DFT results

GFN1-xTB (tight binding) run on monoclinic AlIn2Ga3N6 in Cm finished: volume = 14 Å³/atom
PET-OMat-S (machine-learned potential) run on WO3 in Pm-3m, +1.6% biaxial strain in the (001) plane finished: volume = 15 Å³/atom; vs experimental value: unstrained WO3 (P21/c): volume = 13.22 Å³/atom (diffraction)
MACE-MPA-0 (machine-learned potential) run on rhombohedral NaBiSn2O6 in R3, at 4 GPa finished: volume = 13 Å³/atom
GGA-PBEsol run on tetragonal ordered Sc0.5In0.5Co3N in P4/mmm, -3% biaxial strain in the (001) plane finished: volume = 10 Å³/atom
optB88-vdW run on cubic Al4N3P in P-43m finished: volume = 13 Å³/atom
DFT-LDA run on B20 RhSn, -1% uniaxial strain along [110] finished: volume = 16 Å³/atom; vs experimental value: unstrained RhSn (P213): volume = 16.92 Å³/atom (diffraction)
GGA-PBEsol run on zinc-blende HgTe finished: volume = 35 Å³/atom; vs experimental value: volume = 33.70 Å³/atom (diffraction)
GGA-PBEsol run on K2NiF4-type Ba2ZrS4, +1% biaxial strain in the (001) plane finished: volume = 28 Å³/atom